With r2SCAN+U, we obtain for Ba$_2$Co(SeO$_3$)$_2$Cl$_2$ (Pnnm) a hole mass (along b) of 11 m_e, a hole mass (along a) of 21 m_e and a hole mass (along c) of 25 m_e. In experiments on SrMoO4 (I41/a), the quadrupole coupling is 22.8 MHz (for Sr, for ⁸⁷Sr, by nuclear magnetic resonance, on a powder). With r2SCAN, we obtain for strontium molybdate (SrMoO$_4$) (P2$_1$/c) a field gradient Vzz (Sr) of 7.17 ×10²¹ V/m², a field gradient's asymmetry (Sr) of 0.23, a quadrupole coupling size (Sr) of 52.9 MHz, a highest NQR line (Sr) of 8.78 MHz, a field gradient Vzz (Mo) of -7.34 ×10²¹ V/m² and a field gradient's asymmetry (Mo) of 0.90. Calculations on Na$_2$ReO$_3$ (P6$_3$/mcm) with r2SCAN yield an electron mass (along c) of 0.29 m_e. Calculations on In7Bi (Fm-3m) with r2SCAN yield a states at Fermi level with spin-orbit coupling of 0.45 per eV per atom. With r2SCAN, we obtain for Cs$_2$BaPuO$_6$ (Fm-3m) a formation energy of -2.31 eV per atom. Calculations on KGdZnSe$_3$ (Cmcm) with r2SCAN+rVV10 yield a mean Bader charge (K) of 0.83 e, a mean Bader charge (Gd) of 1.86 e, a mean Bader charge (Zn) of 0.71 e and a mean Bader charge (Se) of -1.13 e. With r2SCAN, we obtain for AgH$_3$C$_5$O$_3$S (P-1) a formation energy of -0.36 eV per atom. With r2SCAN, we obtain for Co1 Ge2 Mg2 Ru1 (Ibam, No. 72) a shear modulus of 52.6 GPa, a Young's modulus of 134 GPa, a Poisson ratio of 0.28, a density of 5.98 g/cm³, a hydrostatic bulk modulus of 100 GPa and a universal anisotropy index of 0.35.